formula  symmetry  system  theory  remark  result  observed
NbW  Cmme, #67  -  SCAN  doubtful: it includes the strain energy of another functional's geometry  formation energy per atom -0.04 eV per atom  -
Ta3Ni4  I4/mmm  -  MS-B86bl  -  calculated Eg 0.00 eV  -
C52H46O4  P-1, #2  under 4 GPa  rVV10  -  unit-cell edge length a 8.135 Å; lattice parameter b 8.784 Å; c 11.25 Å; D_calc 1.540 g cm⁻³; mean nearest-neighbour distance 1.133 Å; smallest first-neighbour distance of hydrogen 0.999 Å  C52H46O4 (P-1): a = 8.924, b = 9.155, c = 11.963 Å (single crystal, 100 K, single-crystal X-ray diffraction, on the paper's own axes)
Cd2HgZn2Te5  R3m  -  DFT (r2SCAN)  -  electron effective mass m* 0.07 m_e  -
RuSc6Te2  P-62m, #189  -1.5% uniaxial strain parallel to [1-100]  DFT (PBEsol)  -  E(ε) − E(0) 0.985 meV/atom; longitudinal stress in uniaxial tension (+) or compression (−) -0.948 GPa  -
CuZnZr6  Pm-3, #200  -  PET-OMat-S (machine-learned potential)  -  lowest zone-center optical phonon frequency (negative if imaginary) 94.12 cm⁻¹  -
Sn2SeSO10  C2  at 3 GPa  TASK  -  calculated lowest direct bandgap 4.019 eV  -
NaRhS2  R3m, #160  -  BEEF-vdW  -  formation energy per atom -0.79 eV per atom  -
RbNa5As2  Immm  +1% biaxial strain in the (010) plane  hybrid DFT (HSE06)  -  calculated lowest direct bandgap 0.362 eV; E(ε) − E(0) 0.781 meV/atom; avg. in-plane stress (+ = tension) 0.344 GPa  -
C4MoNbSi2  P3m1, #156  -  DFT (LDA)  -  mean atomic volume 11.7 A^3/atom  -
BGaNSb  P3m1, #156  under 1.5 GPa  DFT (LDA)  -  near-Fermi-level density of states (DOS, window half-width ≈ 0.4 eV) 0.144 states/eV per atom  -
Na3O4Pu  Fmmm, #69  +2.4% equibiaxial strain in (001)  DFT (PBEsol)  without LO-TO splitting  highest optical phonon frequency at Γ 593 cm⁻¹  -
Pt5SbSc  P4/mmm, #123  +2.4% uniaxial strain parallel to [100]  hybrid DFT (HSE06)  -  near-Fermi-level density of states (DOS, window half-width ≈ 0.2 eV) 0.095 states/eV per atom; E(ε) − E(0) 5.050 meV/atom; longitudinal stress in uniaxial tension (+) or compression (−) 4.104 GPa  -
Cr3Co13  Amm2  -  DFT (PBEsol)  doubtful  calculated Eg 0.00 eV  -
AlBaO3  Pm-3m, #221  -  MACE-MPA-0 (machine-learned potential)  -  longitudinal sound speed in the polycrystalline material 6.326 km/s; polycrystalline transverse sound velocity 3.317 km/s; θD^el 476.8 K  -
Mo2W2PdPt7  Pmm2  +0.75% biaxial strain in the (001) plane  DFT (r2SCAN)  -  mean atomic volume 15.3 A^3/atom  -
Mn2Fe2PdPt5Ni6  Fmm2  -  BEEF-vdW  -  near-Fermi-level density of states (DOS, window half-width ≈ 0.4 eV) 0.747 states/eV per atom; spin polarization near EF -26.82 %; max. atomic spin moment ms 3.701 Bohr magnetons  -
CoFeMn2P4  I-4, #82  -  WC  -  net spin moment 0.28 Bohr magnetons per atom  -
Bi2Sc3VZr3  P-62m, #189  -  r²SCAN+SOC  -  mean atomic volume 22.8 A^3/atom  -
AgCuS3  C2, #5  -  DFT (r2SCAN)  -  average first-shell bond length around the S site 2.337 Å  -
Li4IrAuIn2  P-6m2  -  mBEEF  -  calculated Eg 0.00 eV  -
FePPd  P4/nmm, #129  -  r²SCAN+SOC  -  near-Fermi-level density of states (DOS, window half-width ≈ 0.2 eV) 0.571 states/eV per atom; max. atomic spin moment ms 1.048 Bohr magnetons; highest atom-resolved orbital moment mL in absolute value 0.015 Bohr magnetons  -
Rh3Ni4  C2/m  -  DFT (r2SCAN)  -  unit-cell edge length a 7.966 Å; lattice parameter b 3.657 Å; c 5.830 Å; D_calc 10.78 g cm⁻³; mean nearest-neighbour distance 2.523 Å; angle between the a and c axes of the conventional cell 99.74 °  -
GeS4Sb2  I-4m2, #119  -  optB88-vdW  -  formation energy per atom -0.26 eV per atom  -